Simulation summary

Q: What does HSE06 give for Li3AsO4 (I4/mmm)?
A: The calculated energy band gap is 3.14 eV.

Task: estimate the PBE result for LaYAl2O6 (R32) (-1.2% biaxial strain in the (0001) plane).
Answer: lattice strain Δd/d_0 of the (0001) planes 0.585 %

Q: What does PBEsol give for ordered Ba0.5Sr0.5MnO3 (P-6m2) (spins ferromagnetic)?
A: The maximum site-projected spin moment is 2.668 μ_B.

Q: What does PBEsol+U give for a 2D sheet of ordered W0.5Mo0.5O3?
A: The calculated min. direct gap is 2.457 eV.

Q: What does LAK give for Gd2SbO2 (I4/mmm) (on the lattice of Gd2BiO2)?
A: The net magnetic moment μ is 2.80 μB per atom.

Q: What does LDA give for ZrTiNi2Si4 (Pm)?
A: The cell parameter a is 5.052 Å, the b is 3.779 Å, the cell length c is 5.523 Å, the ρ_calc is 5.808 g cm⁻³, the average distance from each atom to its closest neighbor is 2.404 Å and the lattice parameter β (conventional cell) is 90.34 degrees.

Task: estimate the rev-vdW-DF2 result for CaHfCd2Sn4 (P4/mmm).
Answer: lowest zone-centre optic mode frequency (negative when imaginary) 59.43 cm-1

Task: estimate the HSE06 result for Co4SiGe3 (R3) (+2% biaxial strain in the (0001) plane) (remark: doubtful: the step to a band edge, which was taken from another method's bands, may not hold here).
Answer: calculated energy band gap 0.00 eV

Q: What does r2SCAN give for VNbAs2Cl2 (P2/m)?
A: The maximum site-projected spin moment is 1.878 μ_B.

Q: What does HSE06@PBE give for ordered Hf0.5Zr0.5GeO4 (P2) (+1% biaxial strain in the (100) plane, other dimensions held)?
A: The calculated energy band gap is 5.30 eV.

Q: What does GW (G₀W₀@PBE) give for TlPbI3 (Pm-3m)?
A: The calculated min. direct gap is 1.941 eV.
Measurements on TlPbI3 (Cmcm) find a band gap of 2.3 eV.

Task: estimate the PET-OMat-S (machine-learned potential) result for Sn3GeO8 (Immm) (+1.5% shear strain between [010] and [100]).
Answer: E_strain 0.881 meV per atom and shearing stress 1.567 GPa

Q: What does PBEsol give for ordered Ge1.5Si1.5N4 (Pm)?
A: The m_e* is 0.38 mₑ.

Task: estimate the PBEsol+D3(BJ) result for cesium triiodogermanate (R3m) (remark: doubtful: this method may have relaxed the cell to another structure than the given one).
Answer: atomic volume 37.8 A^3/atom
As measured, it has a volume of 42.79 Å³/atom (293 K, diffraction).

Task: estimate the PBE0@PBE result for ordered MoS0.25Se1.25Te0.5 (P3m1) (P3m1 order with 12% unlike pairs).
Answer: calculated min. direct gap 2.273 eV

Task: estimate the r2SCAN result for scandium orthotantalate (Cmmm) (remark: doubtful).
Answer: m_e* 0.88 mₑ

Q: What does HSE06 give for a 2D sheet of hafnium(IV) sulfide?
A: The calculated min. direct gap is 3.013 eV.

Q: What does PBE give for Ni3Ag3Sn2 (Pm)?
A: The DOS within ~0.2 eV of E_F is 0.484 states/eV per atom.

Task: estimate the HSE06@PBE result for CdZnSnO4 (Pmc21) (at 4 GPa).
Answer: calculated min. direct gap 2.281 eV

Q: What does PBE give for Pb2ZrNbO6 (Fm-3m)?
A: The atomic volume is 14.1 A^3/atom.

Task: estimate the PET-OMAD-S (machine-learned potential) result for Ti3VSi4 (Pmmm).
Answer: atomic volume 13.8 A^3/atom

Task: estimate the PBE result for ordered Hf0.5Zr0.5Si2 (F222).
Answer: atomic volume 16.4 A^3/atom

Q: What does SevenNet-l3i5 (machine-learned potential) give for NiAg (R-3m)?
A: The bulk modulus is 133 GPa.

Task: estimate the PBE result for CaZn2N2 (P-3m1).
Answer: ρ_calc 5.208 g cm⁻³, average distance from each atom to its closest neighbor 2.190 Å, cell parameter a 3.478 Å, cell length c 6.051 Å and mean distance d_avg of the 6 nearest atoms from the Ca site 2.548 Å
Experiment gives it a = 3.464, c = 6.01 Å (powder X-ray diffraction).

Q: What does PET-MAD-S 1.6+D3(BJ) (machine-learned potential) give for ordered BiSbSe1.5Te1.5 (Pm) (remark: without LO-TO splitting)?
A: The top zone-centre optical mode is 183 cm-1.

Task: estimate the PBE result for KAgSnF6 (F-43m) (remark: doubtful).
Answer: hole effective mass m_h* harmonically averaged over directions 2.381 mₑ

Q: What does GW (G₀W₀@PBE) give for zinc-blende ZnTe?
A: The calculated energy band gap is 1.98 eV.
As measured, it has a band gap of 2.28 eV (cubic, 300 K, direct).

Q: What does LDA give for Ga3Li (Pm-3m)?
A: The atomic volume is 15.5 A^3/atom.

Q: What does LDA give for Li3Mg (Fm-3m)?
A: The bulk modulus is 21 GPa.

Task: estimate the PBE result for Mg2SiO4 (Fd-3m).
Answer: calculated energy band gap 4.77 eV
As measured, Mg2SiO4 (forsterite, olivine, Pnma) has a band gap of 8.8 eV (approximate).

Task: estimate the CHGNet 0.3.0 (machine-learned potential) result for InGaSb2 (P3m1).
Answer: atomic volume 33.2 A^3/atom

Task: estimate the PBEsol result for a 2D sheet of InSbSe2Te.
Answer: E_form -0.24 eV per atom